Calculated properties

Compound	Space group	System	Method	Volume [Å³/atom]	observed
Nb<sub>2</sub>W<sub>5</sub>	C2/m	uniaxial strain ∥ [100]: -1%	r2SCAN	16.3	-
Cd<sub>3</sub>HgZn<sub>2</sub>Te<sub>6</sub>	Cm	-	PBE	34.0	-
Pb<sub>5</sub>C<sub>3</sub>Ge<sub>2</sub>	P3m1	at a pressure of 1 GPa	PBEsol	22.2	-
PtCuAl<sub>2</sub>	P-3m1	-	PBEsol	15.9	-
Ti<sub>3</sub>MoSi<sub>8</sub>	P2/m	-	PET-OMAD-S (machine-learned potential)	13.7	-
Pt<sub>3</sub>Si<sub>3</sub>BC	Amm2	-	PBE	18.3	-
In2PAs	Pmn21	-	rev-vdW-DF2	28.0	-
Cu<sub>3</sub>In<sub>2</sub>AlO<sub>6</sub>	C2/m	+4.5% (010) biaxial strain	PBEsol	13.0	-
zirconium orthogermanate	I-4m2	+3% (110) biaxial strain	PBEsol	12.7	unstrained ZrGeO4 (I41/a): volume 10.41 Å³/atom (diffraction)
Zr<sub>4</sub>CN<sub>3</sub>	Pm-3m	+1.2% (001) biaxial strain	PBEsol	12.3	-
Si5Ge3	P-43m	-2.25% uniaxial strain along [110]	Tersoff (force field)	20.7	-
AlB<sub>3</sub>P<sub>4</sub>	P-6m2	-	LDA	17.6	-
In6Se7	P21/m	at 1 GPa	PBEsol	24.6	In6Se7 (P21) at ambient pressure: volume 25.55 Å³/atom (diffraction)
Pb2FeNbO6	P4/mmm	-	PBEsol	12.4	-
IrRhCo<sub>8</sub>	P3m1	+1.5% (0001) biaxial strain	PBE	12.0	-
AlB<sub>5</sub>N<sub>4</sub>P<sub>2</sub>	P3m1	-	rVV10	12.5	-